Computed values

Ni5Pt2 in C2/m, monoclinic
functional: DFT-r2SCAN
largest atomic moment: 0.89 μB
magnetisation: 0.65 T
size of the spin polarisation at Fermi level: 75 %
lead of parallel spins over the best other order: 60 meV per magnetic atom

V3In2Sn5 in Cmmm
functional: DFT-r2SCAN
largest atomic moment: 2.28 μB
magnetisation: 0.00 T
size of the spin polarisation at Fermi level: 0.00 %

CaCr2O4 in Pmma
functional: r2SCAN+U
largest atomic moment: 2.42 μB
magnetisation: 0.00 T
lead of parallel spins over the best other order: -45 meV per magnetic atom
measured: CaCr2O4 (Pnma): ordered moment = 2.88 μB (for Cr, 1.5 K, neutron powder diffraction)

Al8Fe5 in P4/mmm, tetragonal
functional: DFT-r2SCAN
remark: the magnetic order is undecided
largest atomic moment: 2.13 μB
magnetisation: 0.13 T
size of the spin polarisation at Fermi level: 16 %
lead of parallel spins over the best other order: -73.1 meV per magnetic atom